cubic HfO2 (Fm-3m, no. 225) by LDA → volume 10.4 Å3/atom [experiment: volume = 11.15 Å³/atom (diffraction)]
YNiAl (P-62m) by PBE → volume 18.3 Å3/atom
MnFeAs (P-62m, no. 189) by PET-OMat-S (machine-learned potential) → volume 13.1 Å3/atom [experiment: volume = 13.38 Å³/atom (diffraction)]
Al4HfZrC5 (R3m, no. 160), -1.6% (0001) biaxial strain by MACE-MPA-0 (machine-learned potential) → volume 11.8 Å3/atom
InCuO (Aem2, no. 39), uniaxial [100] strain of -1% by SevenNet-0 (machine-learned potential) → volume 17.2 Å3/atom
AlBAs2 (P3m1, no. 156) by PBE+D3(BJ) → volume 17.5 Å3/atom
HfZrSe4 (C2/m), +0.5% biaxial strain in the (100) plane by PET-OMat-S+D3(BJ) (machine-learned potential) → volume 24.5 Å3/atom
demicheleite-(Cl) (BiSCl) by PET-MAD-S 1.6+D3(BJ) (machine-learned potential) → volume 25.8 Å3/atom [experiment: volume = 25.33 Å³/atom (diffraction)]
LaAgSeTe (R3m, no. 160), P = 4 GPa by PBE+D3(BJ) (remark: doubtful: the cells may differ in a second way, such as a distortion that only some of them made, so their differences needn't come from the stated change) → volume 25.0 Å3/atom
Laves phase RbBi2 by PET-OMAD-S (machine-learned potential) → volume 35.9 Å3/atom
Sc2InGaN4 (P2_1/m, no. 11) by PBEsol → volume 11.1 Å3/atom
Ge2Sb2Te5 (P1, no. 1) by PET-MAD-S 1.6 (machine-learned potential) → volume 32.0 Å3/atom
ordered Ta0.25Nb0.75S2 (R3m, no. 160) by LDA → volume 18.1 Å3/atom
NbTlAlAs2 (P-4m2, no. 115) by PET-OMat-S (machine-learned potential) → volume 25.6 Å3/atom
CsW2O6 (Fd-3m) by PBE → volume 15.8 Å3/atom
Ni3Ag2Cu3Pd4 (P3m1) by PBEsol → volume 13.2 Å3/atom
Au4Ag (R-3m) by PBE → volume 17.9 Å3/atom
CsNaPb2Br6 (P4/mmm, no. 123), P = 1 GPa by PET-MAD-S 1.6 (machine-learned potential) → volume 39.4 Å3/atom
SnSi3CGe3 (Cm, no. 8) by PBEsol → volume 19.3 Å3/atom
Ge5Si (P2/m, no. 10) by GFN1-xTB (tight binding) → volume 23.9 Å3/atom
alpha-AlF3, +1% (0001) biaxial strain by PET-OMat-S (machine-learned potential) → volume 11.8 Å3/atom [experiment: unstrained AlF3 (R-3c): volume = 10.90 Å³/atom (diffraction)]
ordered Sn0.5Si0.5O2 (P2, no. 3) by MACE-MPA-0 (machine-learned potential) → volume 15.9 Å3/atom
LaYO3 (Cm, no. 8) by r2SCAN → volume 15.2 Å3/atom
Co3S4 (Fd-3m, no. 227) by PBEsol → volume 13.7 Å3/atom [experiment: volume = 14.84 Å³/atom (diffraction)]